Q: What does DFT-r2SCAN give for Cd3Hg3S5Se in P3m1?
A: The lattice parameter a is 4.214 angstrom, the unit-cell parameter c is 20.59 angstrom, the density ρ is 6.179 g/cm3, the average nearest-neighbor distance is 2.568 angstrom, the shortest S–neighbor distance in the first coordination shell is 2.551 angstrom and the longest S bond length in the first coordination shell is 2.579 angstrom.

Task: estimate the DFT-PBE result for NbAs in Fm-3m.
Answer: volume 18.5 Å3/atom
In the lab, NbAs (I41md) shows a volume of 17.39 Å³/atom (diffraction).

Task: estimate the DFT-PBE result for AgAlO₆Ti₂ in #123.
Answer: formation energy from the elements -1.93 eV/atom

Task: estimate the PET-MAD-S 1.6 (machine-learned potential) result for Co2GaAl in P4/mmm (-1% biaxial strain in the (110) plane) (remark: without LO-TO splitting).
Answer: top zone-centre optical mode 398 cm-1

Q: What does DFT (LDA) give for GeSnO2 in P4mm?
A: The volume is 15.1 Å3/atom.

Q: What does PBE+D3(BJ) give for CaHgCl4 in P-4m2?
A: The directionally averaged hole effective mass (harmonic mean) is 1.152 m_e.

Q: What does DFT-PBEsol give for Au3Ag2Sn in C2/m (+2.4% biaxial strain in the (001) plane)?
A: The volume is 18.3 Å3/atom.

Q: What does DFT-r2SCAN give for Se₄Ti₃ in #12?
A: The lattice parameter a is 13.72 angstrom, the unit-cell parameter b is 3.609 angstrom, the unit-cell parameter c is 6.423 angstrom, the density ρ is 5.337 g/cm3, the average nearest-neighbor distance is 2.587 angstrom and the lattice angle β of the conventional cell is 116.0 °.

Task: estimate the RPBE result for GeO₄Si in #4 ((001) biaxial strain, ε_∥ = +3%, ε_⊥ = 0).
Answer: electron effective mass m* 0.57 m_e

Task: estimate the MACE-MPA-0 (machine-learned potential) result for MnFeGa2F10 in C2/m (+3% biaxial strain in the (001) plane).
Answer: E_strain 9.400 meV per atom and mean in-plane stress (negative in compression) 3.680 GPa

Q: What does DFT-r2SCAN give for Cu₃Ni₂ in #12 ((001) biaxial strain, ε_∥ = -4.5%, ε_⊥ = 0)?
A: The average nearest-neighbor distance is 2.384 angstrom, the shortest Cu–neighbor distance in the first coordination shell is 2.387 angstrom and the longest Cu bond length in the first coordination shell is 2.502 angstrom.

Q: What does DFT-PBEsol give for AlN₆Sc₄Y in #6 (shear strain of +1.2% between the [001] and [010] directions)?
A: The average nearest-neighbor distance is 2.179 angstrom, the shortest Al–neighbor distance in the first coordination shell is 2.100 angstrom and the longest Al bond length in the first coordination shell is 2.180 angstrom.